crystal & space group & system & theory & remark & result & experiment \\
\hline
alpha-elemental chromium & - & - & BEEF-vdW & - & aggregate shear modulus 124 GPa; E (polycrystalline average) 295 GPa; Poisson's ratio of a randomly oriented polycrystal 0.185; elastic stiffness constant C11 392 GPa; elastic stiffness constant C12 37.7 GPa; elastic stiffness constant C13 37.7 GPa & shear modulus = 115 GPa (293 K, isotropic aggregate), Young's modulus = 279 GPa (293 K), Poisson's ratio = 0.209 (polycrystal), C11 = 339.8 GPa (bcc, 298 K), C12 = 67.8 GPa (single crystal, 293 K) \\
rocksalt thulium(II) telluride & - & 4f electrons in the valence & PBEsol+U & - & aggregate shear modulus 28.5 GPa; E (polycrystalline average) 69.5 GPa; Poisson's ratio of a randomly oriented polycrystal 0.220; elastic stiffness constant C11 107 GPa; elastic stiffness constant C12 8.7 GPa; elastic stiffness constant C13 8.7 GPa & C11 = 102 GPa, C12 = 6 GPa \\
WB4 & P63/mmc & - & BEEF-vdW & - & aggregate shear modulus 210 GPa; E (polycrystalline average) 509 GPa; Poisson's ratio of a randomly oriented polycrystal 0.211; elastic stiffness constant C11 556 GPa; elastic stiffness constant C12 117 GPa; elastic stiffness constant C13 100 GPa & - \\
antifluorite diberyllium boride & - & - & vdW-DF2 & - & aggregate shear modulus 115 GPa; E (polycrystalline average) 273 GPa; Poisson's ratio of a randomly oriented polycrystal 0.185; elastic stiffness constant C11 259 GPa; elastic stiffness constant C12 86.8 GPa; elastic stiffness constant C13 86.8 GPa & shear modulus = 123 GPa (ceramic, ultrasonic velocity) \\
Nb2AlC MAX phase & P63/mmc & - & vdW-DF2 & - & aggregate shear modulus 99.5 GPa; E (polycrystalline average) 246 GPa; Poisson's ratio of a randomly oriented polycrystal 0.236; elastic stiffness constant C11 270 GPa; elastic stiffness constant C12 81.8 GPa; elastic stiffness constant C13 108 GPa & shear modulus = 117 GPa (polycrystal, ultrasonic speeds of sound), Young's modulus = 286 GPa (polycrystal, ultrasonic speeds of sound), Poisson's ratio = 0.21 (polycrystal, ultrasonic speeds of sound) \\
CoCO3 & R-3c & - & LAK & - & aggregate shear modulus 55.3 GPa; E (polycrystalline average) 146 GPa; Poisson's ratio of a randomly oriented polycrystal 0.317; elastic stiffness constant C11 248 GPa; elastic stiffness constant C12 123 GPa; elastic stiffness constant C13 84.2 GPa & - \\
melilite-type dicalcium magnesium disilicate & - & - & PBE0 & - & aggregate shear modulus 36.7 GPa; E (polycrystalline average) 97.4 GPa; Poisson's ratio of a randomly oriented polycrystal 0.327; elastic stiffness constant C11 152 GPa; elastic stiffness constant C12 90.9 GPa; elastic stiffness constant C13 50.8 GPa & C11 = 175 GPa (295 K, piezoelectric resonance), C13 = 66 GPa (295 K, piezoelectric resonance) \\
ZrSiO₄ (zirconium(IV) silicate) & I4₁/amd & - & LAK & - & aggregate shear modulus 104 GPa; E (polycrystalline average) 270 GPa; Poisson's ratio of a randomly oriented polycrystal 0.297; elastic stiffness constant C11 406 GPa; elastic stiffness constant C12 61.1 GPa; elastic stiffness constant C13 154 GPa & shear modulus = 109.3 GPa (single crystal, 295 K, Voigt-Reuss-Hill average of measured adiabatic elastic constants), Young's modulus = 206 GPa (zircon), Poisson's ratio = 0.25 (zircon, 298 K), C11 = 423.7 GPa (ultrasonic pulse superposition and phase comparison), C12 = 70.3 GPa (zircon, single crystal, nonmetamict), C13 = 149 GPa (zircon) \\
zinc-blende InAs & F-43m & - & revPBE+D3 & - & aggregate shear modulus 25.2 GPa; E (polycrystalline average) 65.6 GPa; Poisson's ratio of a randomly oriented polycrystal 0.302; elastic stiffness constant C11 76.2 GPa; elastic stiffness constant C12 44.7 GPa; elastic stiffness constant C13 44.7 GPa & shear modulus = 30.5 GPa (isotropic average), Young's modulus = 76 GPa (polycrystal), Poisson's ratio = 0.282 (isotropic average of measured elastic constants), C11 = 83.3 GPa (cubic ZnS structure), C12 = 45.3 GPa (cubic, 298 K) \\
C15 ZrCr₂ & - & - & BLYP & - & aggregate shear modulus 42.5 GPa; E (polycrystalline average) 117 GPa; Poisson's ratio of a randomly oriented polycrystal 0.383; elastic stiffness constant C11 219 GPa; elastic stiffness constant C12 142 GPa; elastic stiffness constant C13 142 GPa & - \\
triclinic cupric tungstate & - & - & BEEF-vdW & - & aggregate shear modulus 40.5 GPa; E (polycrystalline average) 102 GPa; Poisson's ratio of a randomly oriented polycrystal 0.263; elastic stiffness constant C11 134 GPa; elastic stiffness constant C12 76.1 GPa; elastic stiffness constant C13 71.9 GPa & - \\
monazite-(Nd) (neodymium(III) phosphate) & - & - & BEEF-vdW & - & aggregate shear modulus 54.6 GPa; E (polycrystalline average) 140 GPa; Poisson's ratio of a randomly oriented polycrystal 0.284; elastic stiffness constant C11 235 GPa; elastic stiffness constant C12 65.3 GPa; elastic stiffness constant C13 69.0 GPa & shear modulus = 63 GPa (polycrystal), Young's modulus = 164 GPa (polycrystal) \\
rutile nickelous fluoride & - & - & HSE06+D3 & D3 may have made this false & aggregate shear modulus 45.0 GPa; E (polycrystalline average) 120 GPa; Poisson's ratio of a randomly oriented polycrystal 0.339; elastic stiffness constant C11 147 GPa; elastic stiffness constant C12 116 GPa; elastic stiffness constant C13 94.4 GPa & shear modulus = 45.2 GPa (single crystal, Voigt-Reuss-Hill average of measured single-crystal constants), Poisson's ratio = 0.331 (rutile, 300 K, Hill average from single-crystal elastic constants, ultrasonic pulse), C11 = 145 GPa (300 K, ultrasonic pulse superposition), C12 = 110.4 GPa (300 K, ultrasonic pulse superposition), C13 = 90.9 GPa (300 K, ultrasonic pulse superposition) \\
chalcopyrite-type zinc germanium diphosphide & - & - & revPBE & - & aggregate shear modulus 47.6 GPa; E (polycrystalline average) 116 GPa; Poisson's ratio of a randomly oriented polycrystal 0.222; elastic stiffness constant C11 114 GPa; elastic stiffness constant C12 46.4 GPa; elastic stiffness constant C13 48.2 GPa & - \\
rocksalt caesium hydride & - & - & r²SCAN & - & aggregate shear modulus 6.66 GPa; E (polycrystalline average) 16.3 GPa; Poisson's ratio of a randomly oriented polycrystal 0.222; elastic stiffness constant C11 24.8 GPa; elastic stiffness constant C12 2.2 GPa; elastic stiffness constant C13 2.2 GPa & - \\
ZrSiS & P4/nmm & - & PBE0 & - & aggregate shear modulus 103 GPa; E (polycrystalline average) 249 GPa; Poisson's ratio of a randomly oriented polycrystal 0.207; elastic stiffness constant C11 292 GPa; elastic stiffness constant C12 70.6 GPa; elastic stiffness constant C13 77.0 GPa & - \\
wüstite (iron monoxide) & - & - & LDA & - & aggregate shear modulus 79.7 GPa; E (polycrystalline average) 213 GPa; Poisson's ratio of a randomly oriented polycrystal 0.337; elastic stiffness constant C11 291 GPa; elastic stiffness constant C12 121 GPa; elastic stiffness constant C13 197 GPa & shear modulus = 46.8 GPa (cubic, single crystal, isotropic average, zero-pressure intercept of linear fit below 4.7 GPa, GHz ultrasonic interferometry), C11 = 217 GPa (cubic, single crystal, nonstoichiometric wüstite, zero-pressure value of linear fit below 4.7 GPa, GHz ultrasonic interferometry), C12 = 121 GPa (cubic, 298 K, Fe1-xO) \\
inverse spinel diiron nickel tetraoxide & Imma & - & r²SCAN & - & aggregate shear modulus 74.7 GPa; E (polycrystalline average) 199 GPa; Poisson's ratio of a randomly oriented polycrystal 0.332 & NiFe2O4 (Fd-3m): Young's modulus = 180 GPa, Poisson's ratio = 0.327 (polycrystal, 298 K); NiFe2O4 (trevorite, Fd-3m): shear modulus = 71.3 GPa (ultrasonic) \\
B1 muriate of potash & - & - & SCAN & - & aggregate shear modulus 11.5 GPa; E (polycrystalline average) 29.2 GPa; Poisson's ratio of a randomly oriented polycrystal 0.273; elastic stiffness constant C11 51.6 GPa; elastic stiffness constant C12 6.4 GPa; elastic stiffness constant C13 6.4 GPa & shear modulus = 10.5 GPa (isotropic-solid value), Young's modulus = 25 GPa (cubic, 293 K, polycrystal average from single-crystal data), Poisson's ratio = 0.29 (rocksalt), C11 = 39.8 GPa (rock-salt, single crystal, 293 K), C12 = 6.9 GPa (sylvite, single crystal, 298 K) \\
CdSb & Pbca & - & B3LYP & - & aggregate shear modulus 20.5 GPa; E (polycrystalline average) 51.4 GPa; Poisson's ratio of a randomly oriented polycrystal 0.255; elastic stiffness constant C11 52.7 GPa; elastic stiffness constant C12 25.4 GPa; elastic stiffness constant C13 19.7 GPa & - \\
Ti3SiC2 & P63/mmc & - & BLYP & - & aggregate shear modulus 122 GPa; E (polycrystalline average) 294 GPa; Poisson's ratio of a randomly oriented polycrystal 0.204; elastic stiffness constant C11 330 GPa; elastic stiffness constant C12 83.6 GPa; elastic stiffness constant C13 87.1 GPa & shear modulus = 142 GPa (polycrystal), Young's modulus = 339 GPa, Poisson's ratio = 0.2 (298 K) \\
Ca₃Al₂Si₃O₁₂ & Ia3̄d & - & vdW-DF-cx & - & aggregate shear modulus 102 GPa; E (polycrystalline average) 254 GPa; Poisson's ratio of a randomly oriented polycrystal 0.240; elastic stiffness constant C11 309 GPa; elastic stiffness constant C12 89.1 GPa; elastic stiffness constant C13 89.1 GPa & shear modulus = 106 GPa (cubic garnet, ceramic, 300 K, Brillouin spectroscopy), Poisson's ratio = 0.24 (grossular, isotropic mean value for mineral), C11 = 318.9 GPa (grossular garnet, single crystal, 300 K), C12 = 91.2 GPa (grossular, garnet, single crystal, 298 K, 99 mol% grossular) \\
half-Heusler LaPdBi & - & - & BLYP & - & aggregate shear modulus 26.0 GPa; E (polycrystalline average) 68.1 GPa; Poisson's ratio of a randomly oriented polycrystal 0.311; elastic stiffness constant C11 99.9 GPa; elastic stiffness constant C12 40.1 GPa; elastic stiffness constant C13 40.1 GPa & Young's modulus = 83 GPa (half-Heusler, polycrystal, spark plasma sintered, PEM) \\
beta-brass (CuZn) & Pm3̄m & - & OFR2 & - & aggregate shear modulus 36.7 GPa; E (polycrystalline average) 101 GPa; Poisson's ratio of a randomly oriented polycrystal 0.380; elastic stiffness constant C11 148 GPa; elastic stiffness constant C12 137 GPa; elastic stiffness constant C13 137 GPa & shear modulus = 36.9 GPa (298 K, Hill average of single-crystal elastic constants, ultrasonic), Poisson's ratio = 0.356 (298 K, adiabatic, Hill average of single-crystal elastic constants, ultrasonic), C11 = 129.1 GPa (experiment), C12 = 109.7 GPa (single crystal); CuZn (bcc): Young's modulus = 98.067 GPa (polycrystal) \\